DFT results

RbSrCl3 (001) (Pnma), film thickness 15.2 Å
functional: HSE06
calculated smallest direct gap: 6.005 eV

TlCl (001) (Fm-3m), film thickness 9.5 Å
functional: evGW0@r²SCAN
calculated smallest direct gap: 5.290 eV
experiment: bulk TlCl (Pm-3m): smallest direct gap = 3.42 eV

Sn3ZnO4 (Amm2), two-dimensional structure, 2 ML
functional: BEEF-vdW
calculated smallest direct gap: 1.774 eV

Ge2SnF8 (C2/m), two-dimensional structure, number of layers: 1
functional: vdW-DF3-opt2
calculated smallest direct gap: 3.530 eV

Zr2N2O (010) (C2/m), film thickness 8.5 Å
functional: HSE06
calculated smallest direct gap: 2.530 eV

CdZn4S5 (100) (Imm2), film thickness 3.8 Å
functional: PBEsol
calculated smallest direct gap: 2.628 eV
experiment: CdZn4S5 (alloy, F-43m): band gap = 3.25 eV (film, 190 nm, optical absorption)

NaAgN2O4 (Fdd2), (100) surface, 3.8 Å film
functional: HSE06
calculated smallest direct gap: 4.018 eV

Mg2STe (110) (I-42d), film thickness 10.7 Å
functional: HSE06
calculated smallest direct gap: 3.433 eV

In3AlN2As2 (Cm), (010) surface, 3.6 Å film
functional: HSE06
calculated smallest direct gap: 2.462 eV

MgTiN2 (R-3m)
functional: HISS
calculated smallest direct gap: 3.164 eV

MgAc2O4 (I4/mmm), (100) surface, 7.9 Å film
functional: HISS
calculated smallest direct gap: 4.157 eV

HfZr2TiS8 (Pm), two-dimensional structure, 2 ML
functional: HSE06+D3
calculated smallest direct gap: 1.526 eV

SnPtO4 (C2/m), two-dimensional structure, 2 ML
functional: HSE06+D3
calculated smallest direct gap: 3.889 eV

C2N2H5Cl (Cmc2_1), two-dimensional structure, 2 ML
functional: GW (G0W0@r²SCAN)
remark: doubtful: the result may have an error that comes from the set-up or the analysis
calculated smallest direct gap: 9.021 eV

SrInBF6 (P1), two-dimensional structure, 2 ML
functional: HSE06
calculated smallest direct gap: 2.821 eV

Al5P3As2, (010) slab, thickness ≈ 8 Å, indexed as {110} in the underlying cubic cell, N substituted for the outermost As
functional: HSE06
calculated smallest direct gap: 2.213 eV